First-principles data

We ran G0W0@r2SCAN on YHfF₇ (yttrium hafnium fluoride) (space group P2₁) and found that its calculated excess of the least direct gap over the band gap by G0W0, before the exciton is 0.04 eV. We ran r2SCAN on a (101̄2)-oriented surface of CaCuSb (calcium copper antimonide) (space group P6₃/mmc) and found that its surface energy is 0.8 J/m². When Sr₃Ta₄O₁₂ (strontium tantalum oxide) (space group Im3̄) is calculated with r2SCAN, the density is 7.68 g/cm³, the energy above competing phases is 26 meV/atom, the cohesive energy is 6.98 eV/atom and the states at Fermi level is 0.18 per eV per atom. When WNi₂ intermetallic (space group Immm) is calculated with revTPSS, the energy of formation is -0.1 eV per atom. When the (001) post-perovskite magnesium metagermanate surface is calculated with r2SCAN, the surface energy is 1.1 J/m². We ran RPA, on RPBE's structures on a (101)-oriented surface of Zr₂Ga intermetallic (space group I4/mcm) and found that its adsorption energy of CO in the RPA is -2.69 eV. We ran r2SCAN on příbramite (copper antimony diselenide) and found that its density is 5.92 g/cm³, its energy above competing phases is -11 meV/atom and its cohesive energy is 3.12 eV/atom. We ran r2SCAN on SrRh₃Sb₂ (strontium rhodium antimonide) (space group C2/m) and found that its bulk modulus is 120 GPa. When antiperovskite InNSc₃ (partner: Ag(001), face: (1 0 0)) is calculated with r2SCAN+rVV10, the work of adhesion to Ag(001) by r2SCAN+rVV10 is 2.07 J/m². We ran r2SCAN+rVV10 on Mg4TeSe3 (space group R3m) and found that its flatness of the equilibrium shape is 1, its mean surface energy of the equilibrium shape is 0.55 J/m² and its sphericity of the equilibrium shape is 0.905. When a (0001)-oriented surface of Mn₃Co₂ intermetallic (space group R3̄m) is calculated with r2SCAN, the surface energy is 2.3 J/m². When defect chalcopyrite CdAl2Te4 (space group I-4) is calculated with HSE06 with spin-orbit coupling where it matters, averaged at 300 K, over all directions, the mean hole mass in HSE06 is 0.67 mₑ. When neutral V_O in trirutile nickel tantalate is calculated with r2SCAN+U, the change of the net moment by a vacancy is 0.00 μB. We ran the study of adsorption in BEEF-vdW (on RPBE's structures) on a (0001)-oriented surface of BaNi₃Si₂ (barium nickel silicide) (space group P6₃/mmc) and found that its spread of the adsorption energy of H over BEEF-vdW's ensemble is 0.16 eV, its spread of the adsorption energy of CO over BEEF-vdW's ensemble is 0.14 eV and its spread of the adsorption energy of H less that of CO over BEEF-vdW's ensemble is 0.19 eV. When Ca₃Cu₂O₅ (calcium copper oxide) (space group Immm) is calculated with r2SCAN+rVV10, the volume is 12 Å³ per atom. When Tb₂Sc₃Si₄ (terbium scandium silicide) (space group P2₁/c) is calculated with r2SCAN (remark: 4f moments left out), the net moment is 0.0 μB per atom. When Ca₅Bi₃O (calcium bismuth oxide) (space group I4/mcm) is calculated with r2SCAN+rVV10, the elongation of the equilibrium shape is 1.07, the flatness of the equilibrium shape is 1, the share of the equilibrium shape on its main form of face is 24 %, the mean surface energy of the equilibrium shape is 0.751 J/m², the formation energy of a 5 nm particle is -1.390 eV per atom and the sphericity of the equilibrium shape is 0.96. When ordered Ta₀.₈₇₅Nb₀.₁₂₅ (space group I4/mmm) is calculated with RPBE, the adsorption energy of H by RPBE is -0.87 eV, the adsorption energy of OH by RPBE is -1.648 eV and the adsorption energy of H less that of OH by RPBE is 0.78 eV. When calcium nitride (space group R3̄c) is calculated with r2SCAN, the volume is 18 Å³ per atom. When the (100) surface of rock-salt BaO (space group Fm-3m) (on: cation) is calculated with r2SCAN (remark: with the H2O split), the adsorption energy of H2O on a metal or metalloid ion is -1.56 eV. When a (112̄1)-oriented surface of Hf₆RuPb₂ intermetallic (space group P6̄2m) is calculated with r2SCAN, the surface energy is 1.6 J/m². When BrHg₂₇S₂₆ (space group F4̄3m) is calculated with HSE06, the energy of formation is -0.2 eV per atom. When the (101̄0) ordered Zr₀.₂₅Ti₀.₇₅ surface (space group P6₃/mmc) is calculated with r2SCAN, the surface energy is 2.0 J/m². We ran r2SCAN on alpha-germanium and found that its volume is 23 Å³ per atom. Experimentally, Ge (Fd-3m) has a volume of 22.64 Å³/atom (298 K, diffraction). When a (100)-oriented surface of SrGa₄O₇ (strontium gallium oxide) (space group C2/c) is calculated with r2SCAN (remark: perhaps lowered by a distortion), the surface energy is 1.1 J/m². When FeRh₇ intermetallic (space group P4₃32) is calculated with r2SCAN, the energy of formation is 0.0 eV per atom. We ran r2SCAN on Hf₂MoIn intermetallic (space group P4/mmm) and found that its net moment is 0.0 μB per atom. We ran RPBE on the (001) surface of Dy2Co2Ga (space group Immm) (remark: relaxed again to a b axis 9% longer than its try's) and found that its adsorption energy of C by RPBE is 1.47 eV. When a (010)-oriented surface of MgCdZn₂O₄ (magnesium cadmium zinc oxide) (space group Pmn2₁) is calculated with r2SCAN, the surface energy is 1.1 J/m². When Al₁₅Sn₈MoO₃₂ (aluminum tin molybdenum oxide) (space group P1) is calculated with r2SCAN, the net moment is 0.1 μB per atom. We ran r2SCAN+rVV10 on PbFCl-type lanthanum fluorosulfide and found that its density is 5.57 g/cm³, its energy above competing phases is -49 meV/atom and its cohesive energy is 6.23 eV/atom. As measured, it has a density of 5.581 g/cm³ (tetragonal PbFCl type, X-ray density). We ran r2SCAN+rVV10 on CrB-type scandium monosilicide (space group Cmcm) and found that its net moment is 0.0 μB per atom.